Computed values

## InRhO3 (Pnma), (001) surface, 5.3 Å film
hybrid DFT (HSE06) results
calculated band gap: 1.88 eV

## PdS (palladium sulfide) (P6₃/mmc), (112̄0) face, 10.8-Å-thick slab
DFT (LDA) results
calculated band gap: 0.00 eV
experimental value: bulk PdS (P42/m): optical gap 1.6 eV (at an unstated temperature)

## PdSn intermetallic (P6₃/mmc)
hybrid DFT (HSE06) results
calculated band gap: 0.00 eV
experimental value: PdSn (B31, Pnma): band gap 0 eV (a metal, no gap)

## Ag₂BaSe₂SiTe₂ (Fmm2)
DFT-PBEsol results
calculated band gap: 0.21 eV

## CoCuAl intermetallic (P2₁/m), (100) face, 11.5-Å-thick slab
HSE03 results
calculated band gap: 0.00 eV

## ScTi₂Zn₆ intermetallic (P6/mmm)
hybrid DFT (HSE06) results
calculated band gap: 0.00 eV

## BrF₂NaSn(010) surface (P2₁/m), 8.1-Å-thick slab
hybrid DFT (HSE06) results
calculated band gap: 4.26 eV

## V₅Cr₃ intermetallic (P4/mmm)
hybrid DFT (HSE06) results
calculated band gap: 0.00 eV

## Cd2ZnSe3 (P31m)
GW (G0W0 from r2SCAN) results
calculated band gap: 1.81 eV
experimental value: Cd2ZnSe3 (alloy, P63mc): band gap 1.99 eV (295 K, photoluminescence)

## MgAu₈Al₂ intermetallic (C2/m), (110) face, 7.7-Å-thick slab
DFT (LDA) results
calculated band gap: 0.00 eV

## IrCoNiAl₃ intermetallic (Amm2), (010) face, 8.2-Å-thick slab
DFT-PBEsol results
calculated band gap: 0.00 eV

## CCr₂La₂Si₂(100) surface (I4/mmm), 7.9-Å-thick slab
DFT (r2SCAN) results
calculated band gap: 0.00 eV

## InTiF₅ (indium titanium fluoride) (Imm2)
DFT (LDA) results
calculated band gap: 1.45 eV

## V₄Mo intermetallic (R3̄m), (0001) face, 8.7-Å-thick slab
r2SCAN+SOC results
calculated band gap: 0.00 eV

## ZrNb2WN4 (P3m1), (11-20) surface, 5.9 Å film
DFT (r2SCAN) results
calculated band gap: 0.00 eV

## CoGeSc₂Si(010) surface (C2/m), 7.8-Å-thick slab
DFT (r2SCAN) results
calculated band gap: 0.00 eV

## CuNiO₂ (copper nickel oxide) (C2/m), (100) face, 4.8-Å-thick slab
r2SCAN+rVV10 results
remark: doubtful
calculated band gap: 0.56 eV
experimental value: CuNiO2 (phase not stated): band gap 2.4 eV (sol-gel film, grain size 115 nm)

## Hf₂Ru₆C (hafnium ruthenium carbide) (Fm3̄m), (111) face, 4.6-Å-thick slab
hybrid DFT (HSE06) results
calculated band gap: 0.00 eV

## SrGaN (strontium gallium nitride) (P4/nmm), (100) face, 7.5-Å-thick slab
mBEEF results
calculated band gap: 0.00 eV

## AsCoS(010) surface (Pmn2₁), 13.6-Å-thick slab
vdW-DF2 results
calculated band gap: 0.00 eV
experimental value: bulk AsCoS (cobaltite, Pca21): band gap 0.5 eV

## ZnO (zinc oxide) (Pnma), (001) face, 13.0-Å-thick slab
HSEsol results
calculated band gap: 2.44 eV
experimental value: bulk ZnO (phase not stated): band gap 3.37 eV (bulk literature value)

## AgAu₃C₄N₄S₄ (P1)
AM05 results
calculated band gap: 2.47 eV

## gamma-FeLiO₂(001) surface, 6.1-Å-thick slab
DFT-PBEsol results
calculated band gap: 0.00 eV

## BaPdAg₂In₄ intermetallic (R3̄m), (101̄0) face, 4.0-Å-thick slab
HSEsol results
calculated band gap: 0.00 eV

## ordered In₀.₂Al₀.₄Ga₀.₄Sb (Imm2)
GW (G0W0 from r2SCAN) results
calculated band gap: 1.25 eV

## Zr₃B₄ (zirconium boride) (Immm), (100) face, 8.0-Å-thick slab
r2SCAN+rVV10 results
calculated band gap: 0.00 eV

## CsBH4, (001) film, about 14 Å thick (on the ordered crystal's own axes)
BLYP results
calculated band gap: 5.73 eV

## TaIr (I41/amd), (101) surface, 10.6 Å film
DFT (r2SCAN) results
calculated band gap: 0.00 eV

## InSnBr₃ (indium tin bromide) (R3c), (112̄0) face, 11.9-Å-thick slab
HISS results
remark: doubtful: the cells may differ in a second way, such as a distortion that only some of them made, so their differences needn't come from the stated change
calculated band gap: 3.15 eV

## LaMoCuAl₅ intermetallic (C2)
hybrid DFT (HSE06) results
calculated band gap: 0.00 eV

## NiSi (nickel silicide), thin (001)-oriented layer, thickness ≈ 8 Å, Pt substituted for the outermost Ni
vdW-DF-cx results
calculated band gap: 0.00 eV

## BaPt₄In₆ intermetallic (I4̄2m)
HISS results
calculated band gap: 0.00 eV